First-principles data

According to PBEsol, HfNiS4Zr in Cm, monoclinic (+2% biaxial strain in the (001) plane, other dimensions held) has a frequency of the lowest Γ-point optical mode (negative values denote imaginary frequencies) of 96.66 1/cm.
According to HSE06, CoMn in Pm-3m, cubic (+2.4% biaxial strain in the (110) plane) has a magnetization M of 2.85 μ_B/atom.
In the lab, LiNaO4S (P31c) shows a volume of 11.83 Å³/atom (296 K, diffraction). At the LDA level, LiNaO4S in I-4, tetragonal shows a mean atomic volume of 12.7 A^3/atom.
According to HSE06, C3HfMo2 in P-3m1, trigonal has a calculated band-gap energy of 0.00 eV.
At the OFR2 level, ordered Si0.5Sn0.5 in R-3m, rhombohedral (+0.5% uniaxial strain along [0001]) shows a mean atomic volume of 26.8 A^3/atom.
At the HSE06 level, SnSi7 in P3m1 (+1.2% biaxial strain in the (0001) plane) shows a calculated band-gap energy of 0.32 eV.
According to PET-MAD-S 1.6 (machine-learned potential), ordered Sn2.5Ge0.5Si2C in Cm, monoclinic (+2% biaxial strain in the (001) plane, other dimensions held) has a frequency of the lowest Γ-point optical mode (negative values denote imaginary frequencies) of 65.89 1/cm.
According to rev-vdW-DF2, ScAu2Cd in Fm-3m (remark: doubtful: it includes the strain energy of another functional's geometry) has an enthalpy of formation of -0.62 eV atom⁻¹.
According to GAM, K4Na2AsSb in P-6m2 has a second-order elastic constant C44 of 7.06 GPa, a Poisson's ratio from the Hill-averaged bulk and shear moduli of 0.257, a longitudinal sound velocity vl (polycrystalline) of 3.255 km/s, a transverse acoustic velocity vT in polycrystalline form of 1.861 km/s and a Debye temperature from elastic constants of 183.3 K.
According to SevenNet-0+D3(BJ) (machine-learned potential), As2Cl2O6Ti in P-3, trigonal has a mean atomic volume of 20.1 A^3/atom.
According to LDA, OSbSe in I4/mmm, tetragonal has a mean atomic volume of 18.4 A^3/atom.
At the PBEsol level, K2NaIrH6 in Fm-3m (-0.8% biaxial strain in the (110) plane) shows an elastic strain energy of 0.365 meV per atom and an average in-plane stress (tensile positive) of -0.581 GPa.